Simulation summary

According to HSE06+D3(BJ), monoclinic C12H12S4 (P21/c) (at 1 GPa) has a cell volume per atom of 9.5 Å3/atom. In the lab, C12H12S4 (P21/c) at ambient pressure shows a volume of 10.66 Å³/atom (296 K, diffraction). According to PET-MAD-S 1.6 (machine-learned potential), rhombohedral potassium silver bismuth chloride KAg2BiCl6 (R-3) has a cell volume per atom of 31.0 Å3/atom. At the MACE-MPA-0 (machine-learned potential) level, monoclinic ordered Ga1.5In0.5NAs (Pm) shows a cell volume per atom of 17.9 Å3/atom. According to DFT (r2SCAN), cubic calcium aluminum tantalum oxide Ca2AlTaO6 (Fm-3m) has a cell volume per atom of 11.3 Å3/atom.